First-principles data

When O2Si (quartz, P3121) is measured, the band gap is 9.0 eV (approximate). With PBEsol, we obtain for O2Si (#5) a computed bandgap energy of 5.7 eV.
With r2SCAN, we obtain for SrGa2 (P6/mmm) (-3% uniaxial strain along [1-100]) a computed bandgap energy of 0.0 eV.
With PBE+D3(BJ), we obtain for a sheet of tin oxide SnO (uniaxial Δa/a_0 = +2%, with a the shortest lattice vector) a CBM depth below vacuum of 2.4 eV.
Experiment gives Se2W (P63/mmc) at ambient pressure a volume of 20.15 Å³/atom (diffraction). With GFN1-xTB (tight binding), we obtain for 2H-Se2W (under an applied pressure of 1.5 GPa) a mean atomic volume of 18 Å3/atom.
With PBE, we obtain for a sheet of SeTeZr (biaxial in-plane strain ε = -1.5%) an average DOS within approximately ±0.2 eV of the Fermi level of 0.275 states/eV per atom, a ΔE vs. the undeformed cell of 4.832 meV per atom and an avg. in-plane σ_2D (tension > 0) of -0.908 N/m.
With PET-MAD-S 1.6 (machine-learned potential), we obtain for the indium gallium arsenide InGaAs2 (#156) (lattice fixed to that of InGaP2) a lowest optical phonon frequency at Γ (imaginary shown as negative) of 40.57 cm⁻¹.
Calculations on the cadmium manganese telluride CdMnTe2 (#8) (uniaxial strain ∥ [010]: +3.6%) with PBEsol yield a mean atomic volume of 32 Å3/atom.
Calculations on C3Si2Sn (#156) with PBEsol yield a bulk modulus B_0 of 185 GPa.
Calculations on the scandium bismuth aluminum oxide Sc2BiAlO6 (#187) with SevenNet-l3i5+D3(BJ) (machine-learned potential) (remark: without LO-TO splitting) yield a highest optical phonon frequency at Γ of 839 cm⁻¹.
With RPBE, we obtain for the sodium lithium antimonide Na3Li3Sb2 (#156) a ΔE_f of -0.5 eV/atom.
Calculations on CHfNTi (#123) (biaxially strained by +2% in the (001) plane) with PBE yield an out-of-plane strain ε_⊥ for the (001) orientation of -0.755 %.
With PBEsol, we obtain for S2Se3TeZn6 (#156) (remark: doubtful: the gap is so narrow that the bands may be inverted) an electron band mass of 0.11 m_0.
With LDA, we obtain for NiAg (P4/mmm) (remark: doubtful) an average DOS within approximately ±0.2 eV of the Fermi level of 1.237 states/eV per atom and a spin polarisation near the Fermi level of -43.50 %.
With r²SCAN+D3(BJ), we obtain for BiSbTe3 (#160) a G_VRH of 19.86 GPa, an E_Hill of 49.01 GPa, an elastic stiffness coefficient c11 of 73.83 GPa, an elastic stiffness coefficient c12 of 18.61 GPa and an elastic stiffness coefficient c13 of 19.06 GPa.
As measured, unstrained TiO2 (P42/mnm) has a volume of 10.41 Å³/atom (diffraction). Calculations on O2Ti(B) (#12) (uniaxial strain ∥ [010]: +3.6%) with LDA yield a mean atomic volume of 12 Å3/atom.
Experiment gives Ti2Ag (I4/mmm) a formation enthalpy of -0.02384 eV/atom (powder, direct synthesis calorimetry). Calculations on intermetallic Ti2Ag (#139) with PBE (remark: doubtful: it includes the strain energy of another functional's geometry) yield a ΔE_f of 0.0 eV/atom.
Calculations on the lanthanum titanium cobalt oxide La3Ti2CoO9 (#123) (under an applied pressure of 16 GPa) with LDA yield a mean atomic volume of 11 Å3/atom.
With PBE, we obtain for Fe3Co2Ni (P4/mmm) an average DOS within approximately ±0.2 eV of the Fermi level of 1.066 states/eV per atom, a spin polarisation near the Fermi level of -72.90 % and a maximum local spin moment of 2.764 Bohr magnetons.
Calculations on the iron nickel boride Fe3NiB2 (#63) (+2% biaxial strain parallel to (001), zero out-of-plane strain) with LDA yield a magnetic moment per atom of 1.1 μB/atom.
Calculations on a sheet of HfPtSSe3 with HSE06@PBE yield a computed direct band gap of 1.464 eV.
Calculations on tetragonal O3PbTi (biaxially strained by +1% in the (001) plane) with GW (G0W0 from LDA) yield a computed direct band gap of 4.494 eV.
Calculations on InGaTe2 (P-6m2) with SevenNet-0+D3(BJ) (machine-learned potential) yield a lowest optical phonon frequency at Γ (imaginary shown as negative) of 12.31 cm⁻¹.
Calculations on the indium sodium oxide InNaO (#123) with PBEsol yield a ΔE_f of -0.9 eV/atom.
With PBE, we obtain for As2In5PSb2 (#160) (biaxially strained by -1.5% in the (0001) plane) a mean atomic volume of 31 Å3/atom.
With PBEsol, we obtain for Zn2HfSnO6 (R3) (-0.5% uniaxial strain along [11-20]) a ΔE vs. the undeformed cell of 0.224 meV per atom and a σ (uniaxial, tension positive) of -1.098 GPa.
With PBE, we obtain for H2InTiO4 (Pm) a magnetic moment per atom of 0.1 μB/atom.
With PBE, we obtain for the barium manganese antimonide BaMnSb2 (#139) (biaxially strained by +1% in the (001) plane) a magnetic moment per atom of 0.0 μB/atom.
With PBE, we obtain for Cu2InAlS4 (I-4) (+2% biaxial strain in the (001) plane) a ΔE vs. the undeformed cell of 3.727 meV per atom and an average in-plane stress (tensile positive) of 1.500 GPa.
Calculations on Hg2Mg3S4Se (#160) (biaxially strained by -2% in the (0001) plane) with PBEsol yield an out-of-plane strain ε_⊥ for the (0001) orientation of 2.006 %.
Calculations on Ge8SSe7 (#6) with rev-vdW-DF2 yield a directionally averaged hole effective mass (harmonic mean) of 0.431 m_0.
Calculations on AsFNNa (#160) with PW91 yield a computed bandgap energy of 1.6 eV.
With PBE, we obtain for the zirconium titanium oxide ZrTiO4 (#65) a mean atomic volume of 12 Å3/atom.